Task: estimate the LDA result for the (11-20) surface of AlAsIn2P2 (#156) (4.2 Å film).
Answer: electron affinity (EA) 3.88 eV

Task: estimate the r2SCAN result for the (100) surface of As4In5Sb (#119) (6.6 Å film).
Answer: electron affinity (EA) 4.47 eV

Q: What does r2SCAN give for the (10-10) surface of Li3N (#191) (15.6 Å film)?
A: The electron affinity (EA) is 1.61 eV.

Task: estimate the r2SCAN+D3(BJ) result for a 2D sheet of rhombohedral Sb2Se3 (#166) (2 layers).
Answer: electron affinity (EA) 4.85 eV
In the lab, Sb2Se3 (Pnma) shows an electron affinity of 4.15 eV.

Q: What does PBE give for the (100) surface of Ge5Si (#44) (6.0 Å film, hydrogen-capped)?
A: The electron affinity (EA) is 3.25 eV.

Q: What does HSE06@PBE give for a 2D sheet of Br4CdPb (#10) (2 layers)?
A: The electron affinity (EA) is 3.67 eV.

Q: What does PBEsol give for the (010) surface of AlGaIn2P4 (#8) (8.0 Å film)?
A: The electron affinity (EA) is 4.15 eV.

Q: What does HSEsol give for a 2D sheet of MoSe4W (remark: doubtful: the step to a band edge, which was taken from another method's bands, may not hold here)?
A: The electron affinity (EA) is 5.12 eV.

Q: What does PBEsol give for the (110) surface of zinc-blende HgSe (4.3 Å film)?
A: The electron affinity (EA) is 4.20 eV.

Q: What does vdW-DF give for the (001) surface of rutile O2Ti (#136) (7.4 Å film)?
A: The electron affinity (EA) is 4.07 eV.
As measured, O2Ti (rutile, P42/mnm) has an electron affinity of 3.9 eV (approximate).

Q: What does r2SCAN give for the (100) surface of Al2N5Sc3 (#12) (3.5 Å film)?
A: The electron affinity (EA) is 3.73 eV.

Task: estimate the PBE result for the (010) surface of C2GeSi2Sn (#8) (6.9 Å film).
Answer: electron affinity (EA) 4.42 eV

Task: estimate the HSE06@PBE result for the (11-20) surface of KYF4 (R-3m) (4.0 Å film).
Answer: electron affinity (EA) 1.01 eV

Q: What does LDA give for the (10-10) surface of InAlS3 (R-3) (7.3 Å film)?
A: The electron affinity (EA) is 5.25 eV.

Task: estimate the PW91 result for the (110) surface of anatase-type O2Zr (4.3 Å film).
Answer: electron affinity (EA) 2.64 eV
Experiment gives O2Zr (phase not stated) an electron affinity of 2.5 eV.

Task: estimate the rev-vdW-DF2 result for the (11-20) surface of rhombohedral Al4C3 (#166) (8.3 Å film).
Answer: electron affinity (EA) 4.00 eV

Task: estimate the revPBE+D3(BJ) result for a 2D sheet of InSe (#160) (1 layer).
Answer: electron affinity (EA) 4.18 eV
Measurements on InSe (layered, R3m) find an electron affinity of 4.45 eV (few layers).

Task: estimate the PBE result for the (100) surface of delta-Cl2Zn (12.8 Å film).
Answer: electron affinity (EA) 3.82 eV

Task: estimate the PBEsol result for the (11-20) surface of GeSi2 (#164) (3.9 Å film, hydrogen-capped).
Answer: electron affinity (EA) 3.01 eV

Task: estimate the PBE result for the (100) surface of matlockite-type ClFSr (6.2 Å film).
Answer: electron affinity (EA) 1.81 eV

Task: estimate the PW91 result for the (001) surface of scheelite-type BaO4W (6.5 Å film).
Answer: electron affinity (EA) 2.34 eV

Q: What does PBE give for the (11-20) surface of As2In5PSb2 (#160) (4.5 Å film)?
A: The electron affinity (EA) is 3.70 eV.

Task: estimate the HSE06@PBE result for a sheet of Pb3SnO4 (Pmm2) (2 layers) (remark: doubtful).
Answer: electron affinity (EA) 3.09 eV

Task: estimate the LDA result for a 2D sheet of BiS2Sc3Se2Te2 (remark: doubtful).
Answer: electron affinity (EA) 5.44 eV